{"compound": "CaMg2P2", "space_group": "No. 164", "method": "DFT-HSE06", "cell volume per atom [Å3/atom]": 21.5}
{"compound": "Zn2GeS4", "space_group": "I-42m", "method": "DFT-r2SCAN", "cell volume per atom [Å3/atom]": 21.2}
{"compound": "AgAuIn2S4", "space_group": "No. 121", "method": "r2SCAN+rVV10", "cell volume per atom [Å3/atom]": 24.0}
{"compound": "Ca6Pd3PtO12", "space_group": "No. 2", "method": "DFT-r2SCAN", "cell volume per atom [Å3/atom]": 12.7}
{"compound": "Ba2Sr4PbFe4O10Br6", "space_group": "No. 115", "method": "r2SCAN+U", "cell volume per atom [Å3/atom]": 20.1}
{"compound": "BaSnO2", "space_group": "No. 14", "method": "DFT-r2SCAN", "cell volume per atom [Å3/atom]": 19.8}
{"compound": "Cr2SnO4", "space_group": "No. 166", "method": "r2SCAN+U", "cell volume per atom [Å3/atom]": 15.0}
{"compound": "SrGa2S4", "space_group": "No. 70", "method": "DFT-HSE06", "cell volume per atom [Å3/atom]": 23.8}
{"compound": "MoS2", "space_group": "No. 166", "method": "r2SCAN+rVV10", "cell volume per atom [Å3/atom]": 18.1, "experiment": "MoS2 (R3m): volume = 17.68 Å³/atom (diffraction)"}
{"compound": "GeSe", "space_group": "No. 36", "method": "r2SCAN+rVV10", "cell volume per atom [Å3/atom]": 22.8, "experiment": "GeSe (Pnma): volume = 22.57 Å³/atom (diffraction)"}
{"compound": "Mn2SiO4", "space_group": "No. 227", "method": "r2SCAN+U", "cell volume per atom [Å3/atom]": 10.5, "experiment": "Mn2SiO4 (Pnma): volume = 11.62 Å³/atom (diffraction)"}
{"compound": "pyrochlore Lu2Ti2O7", "method": "DFT-HSE06", "cell volume per atom [Å3/atom]": 11.3}
{"compound": "Hf6Ni5Sb8", "space_group": "No. 82", "method": "DFT-r2SCAN", "cell volume per atom [Å3/atom]": 19.2}
{"compound": "SrBeI4", "space_group": "No. 62", "method": "r2SCAN+rVV10", "cell volume per atom [Å3/atom]": 38.0}
{"compound": "CaHf3Pt3CuSn3Sb", "space_group": "R3m", "method": "DFT-r2SCAN", "cell volume per atom [Å3/atom]": 21.5}
{"compound": "NbI4", "space_group": "No. 36", "method": "r2SCAN+D4", "cell volume per atom [Å3/atom]": 37.6}